{"compound": "3R-TaSe2", "space_group": "R3m", "system": "at 4 GPa", "method": "HSE06+D3(BJ)", "atomic volume [Å3/atom]": 19.3, "experimental value": "TaSe2 (P63/mmc) at ambient pressure: volume = 21.75 Å³/atom (diffraction)"}
{"compound": "TiNbVW", "space_group": "F-43m", "system": "at 6 GPa", "method": "DFT-LDA", "atomic volume [Å3/atom]": 14.6}
{"compound": "TaVIr2O8", "space_group": "Immm, no. 71", "method": "SevenNet-0 (machine-learned potential)", "atomic volume [Å3/atom]": 11.3}
{"compound": "Bi3SbS4Te2", "space_group": "Cm", "method": "HSE06+D3(BJ)", "atomic volume [Å3/atom]": 26.6}